Simulation summary

Formula; Symmetry; Case; experimental value; Theory; Remark; Result
AlSe (aluminum monoselenide); P6_3/mmc; -; -; PET-OMAD-S (machine-learned potential); doubtful: it includes the strain energy of another functional's geometry; ΔHf -0.43 eV per atom
Ga5N2P2As; Imm2; -; -; DFT (PBEsol); -; frequency of the lowest Γ-point optical mode (negative values denote imaginary frequencies) 66.52 1/cm
CsNa2H2F; Immm; -; -; hybrid DFT (HSE06); -; computed band gap 3.75 eV
TiMoGe2Si2; Amm2; +1% [001] uniaxial strain; -; DFT (r2SCAN); without LO-TO splitting; highest-frequency Γ mode without LO–TO splitting 336 1/cm
InSb3STe3Se2; Cm; -; -; r2SCAN+D3(BJ); -; volume 29.7 Å3/atom
Au5GaSb; P4/mmm; -; -; MACE-MPA-0 (machine-learned potential); -; frequency of the lowest Γ-point optical mode (negative values denote imaginary frequencies) 21.17 1/cm
SiBr4 (tetrabromosilane); I-42m; at a pressure of 1 GPa; -; HSE06+D3; without LO-TO splitting; highest-frequency Γ mode without LO–TO splitting 483 1/cm
Heusler Co2MnGa; Fm-3m; biaxially strained by +1% in the (111) plane; -; PET-OMat-S (machine-learned potential); -; volume 11.7 Å3/atom
Ca2MgTeO6; C2/m; -; -; r2SCAN+D3(BJ)-ATM; -; largest normal-mode wavenumber at the simulation cell's Brillouin-zone center 773.9 1/cm
LaRh2Si2N; I4/mmm; -; -; MACE-MPA-0 (machine-learned potential); -; volume 15.8 Å3/atom
Mn3Co4Ge; I4/mmm; -0.8% biaxial strain in the (100) plane; -; hybrid DFT (HSE06); doubtful; "E(ε) − E(0) 1.110 meV per atom; ⟨σ∥⟩ (tension positive) -1.903 GPa"
Zn7SeTe6; R3m; -; -; PET-OMAD-S (machine-learned potential); -; compression modulus 50 GPa
Sn3SiO8; R-3; -; -; DFT (r2SCAN); -; me* 0.21 m_0
MgYIr2In2; P-3m1; -; -; DFT (r2SCAN); -; electronic density of states near the Fermi level (within about 0.2 eV) 0.374 states/eV per atom
SrPdAg; P-6m2; -; -; DFT (PBEsol); -; ΔHf -0.34 eV per atom
PbTe; P21/m; at 1.5 GPa; "PbTe (Fm-3m) at ambient pressure: electronic permittivity = 33 (300 K); PbTe (rock salt, Fm-3m) at ambient pressure: refractive index = 5.7 (300 K)"; SOGGA; doubtful; "average high-frequency dielectric constant 30.41; zero-frequency electronic refractive index (directional average) 5.515"
GdNbO4 (gadolinium niobate); I4_1/amd; -; -; SOGGA; -; net magnetization 1.17 μB/atom
CdPbTeO6; P312; at the lattice parameters of CdSnTeO6; -; DFT (r2SCAN); -; frequency of the lowest Γ-point optical mode (negative values denote imaginary frequencies) 52.79 1/cm
ZnSbAs; P3m1; -; -; DFT (PBEsol); -; Debye temperature from elastic constants 262.9 K
MgZrPdAg; F-43m; -; -; DFT (PBEsol); -; electrical resistivity at 300 K 40.9 μΩ·cm
Ba4Cl3FAt4; I-42m; -; -; r2SCAN+D3(BJ); -; ΔHf -2.73 eV per atom
AlB5N6; P3m1; at a pressure of 10 GPa; -; DD-RSH-CAM; -; computed band gap 5.52 eV
CaV2O6 (calcium metavanadate); C2/m; -; -; G0W0+BSE; -; "lowest direct exciton binding energy 1.800 eV; energy of the lowest optically active exciton 3.270 eV; BSE refractive index at 589 nm 2.036"
ZrTiPt2Si2; P-4m2; biaxially strained by -3% in the (001) plane; -; LMBJ; -; computed lowest direct bandgap 1.081 eV
TaNbPt2Pd8; C2/m; +3% uniaxial strain along [100]; -; mBEEF; -; electronic density of states near the Fermi level (within about 0.4 eV) 0.624 states/eV per atom
Cd2SnSiAs4; I-42m; uniaxially strained by +3.6% along [100], zero transverse strain; -; DFT (PBEsol); without LO-TO splitting; highest-frequency Γ mode without LO–TO splitting 364 1/cm
WIr3; Pm-3m; -; WIr3 (P63/mmc): volume = 14.35 Å³/atom (diffraction); DFT (r2SCAN); -; volume 14.5 Å3/atom
GaAl2As3; I-4m2; at a pressure of 3 GPa; -; PET-MAD-S 1.6+D3(BJ) (machine-learned potential); -; "mean κ_lat (T = 300 K) 45.11 W/m·K; basal-plane (⊥ c) lattice thermal conductivity at T = 300 K 48.47 W/m·K; Tr(κL)/3 at 300 K with zero isotopic mass variance 45.58 W/m·K"
BaCuZnIn; R3m; -; -; r2SCAN+rVV10; -; "electronic density of states near the Fermi level (within about 0.2 eV) 0.678 states/eV per atom; mean magnitude of the group velocity on the Fermi surface 4.356 10⁵ m/s"
AlSiCN; P3m1; -1.6% [11-20] uniaxial strain; -; DFT (PBEsol); -; computed lowest direct bandgap 4.031 eV
SrZnOTe; P6_3mc; biaxially strained by +0.75% in the (10-10) plane; -; DFT (r2SCAN); -; "E(ε) − E(0) 0.733 meV per atom; ⟨σ∥⟩ (tension positive) 0.660 GPa"
Pt4Si3Ge; Pm; -; -; hybrid DFT (HSE06); -; volume 15.3 Å3/atom